Calculated properties

| Formula | Symmetry | Case | Theory | Result | experiment |
|---|---|---|---|---|---|
| Y₂NP | R3̄m, No. 166 | +0.8% strain applied along the [11̄00] axis | PBEsol | V/N 18 Å³ per atom | - |
| Li₂PbSi (lithium lead silicide) | P6₃/mmc, No. 194 | - | CHGNet 0.3.0 (machine-learned potential) | V/N 21 Å³ per atom | - |
| Mn₃PtN (manganese platinum nitride) | P4̄m2, No. 115 | -1.2% biaxial strain parallel to (001) | PBEsol | lattice strain perpendicular to the (001) planes 0.797 % | - |
| germanium diselenide | Ibam, No. 72 | - | HSE06@PBE | calculated minimum vertical band gap 1.936 eV | GeSe2 (P21/c): band gap = 2.5 eV (crystalline) |
| Na2Ta2O3S3 | R3 | - | HSE06 | calculated band gap 1.9 eV | - |
| SrCo₂Ti₂O₈ (strontium cobalt titanium oxide) | R3̄, No. 148 | - | r2SCAN | maximum atom-resolved spin moment 0.000 Bohr magnetons | - |
| Ba₃LaBi₂ intermetallic | Immm, No. 71 | - | PBEsol | E_form -0.8 eV atom⁻¹ | - |
| wurtzite indium(III) antimonide | - | - | PBEsol | V/N 35 Å³ per atom | InSb (F-43m): volume = 33.98 Å³/atom (diffraction) |
| monoclinic HfO2 | P21/c | - | HSE06 | calculated band gap 5.6 eV | band gap = 5.7 eV (monoclinic) |
| hexagonal close-packed lutetium | - | - | PBE+SOC | V/N 29 Å³ per atom | volume = 29.50 Å³/atom (diffraction) |
| copper indium oxide | P3m1, No. 156 | -1.5% biaxial strain parallel to (0001) | PBE | lattice strain perpendicular to the (0001) planes 1.692 % | - |
| BePbF₄ (beryllium lead fluoride) | Pnma, No. 62 | - | HSE06@PBE | calculated band gap 6.6 eV | - |
| Sr₂MnFeO₆ (strontium manganese iron oxide) | P4/mmm, No. 123 | +0.75% biaxial strain parallel to (001) | SevenNet-l3i5 (machine-learned potential) | E_strain 0.637 meV/atom; half-trace of the in-plane stress tensor (compression negative) 1.144 GPa | - |
| CdZnSe₂ (cadmium zinc selenide) | R3̄m, No. 166 | - | PBEsol+D3(BJ) | calculated band gap 0.0 eV | CdZnSe2 (alloy, F-43m): band gap = 2.1 eV (experimental value quoted from Adachi's 2009 compilation) |
| BaCaTi2O6 | Pm | - | PBEsol | electron effective mass 0.66 mₑ | - |
| PbSnO2Te | I4mm | - | PBEsol | density of electronic states g(E) within roughly 0.2 eV on either side of the Fermi level 0.297 states/eV per atom | - |
| CaAu₅ intermetallic | F4̄3m, No. 216 | - | PBEsol | calculated band gap 0.0 eV | band gap = 0 eV (AuBe5 type, a metal, no gap) |
| niobium mononitride | I4₁md, No. 109 | - | PBEsol | second-order elastic constant C33 654.4 GPa; second-order elastic constant C44 227.8 GPa; VRH Poisson's ratio 0.204; polycrystalline P-wave velocity 8.981 km s⁻¹; vt (polycrystal) 5.475 km s⁻¹; elastic Debye temperature θD 818.3 K | NbN (hexagonal epsilon-NbN, P63/mmc): Poisson's ratio = 0.272 (ceramic, 300 K, ultrasonic interferometry), longitudinal speed of sound = 8.77 km/s (ceramic, 300 K, ultrasonic interferometry), transverse speed of sound = 4.91 km/s (ceramic, 300 K, ultrasonic interferometry), Debye temperature = 738 K (ceramic, 300 K, from elastic constants, ultrasonic interferometry) |
| Sb3GaSe4Te2 | - | sheet, +3% biaxial strain in its plane | PBE | min. optical phonon freq. at Γ (imag. as negative) 25.16 cm^-1 | - |
| Ru₂Cu₃Al₅ intermetallic | P4/mmm, No. 123 | - | r2SCAN | calculated band gap 0.0 eV | - |
| ZnTiIr₂ intermetallic | Fm3̄m, No. 225 | - | PBE | V/N 14 Å³ per atom | - |
| MgNiF₄ (magnesium nickel fluoride) | Cmmm, No. 65 | - | MACE-MPA-0 (machine-learned potential) | V/N 11 Å³ per atom | - |
| ScLuO₃ (scandium lutetium oxide) | P3m1, No. 156 | - | PBE | V/N 12 Å³ per atom | - |
| sodium germanate | Cmc2₁, No. 36 | +1.5% biaxial strain parallel to (001) | PBE | calculated minimum vertical band gap 3.056 eV | - |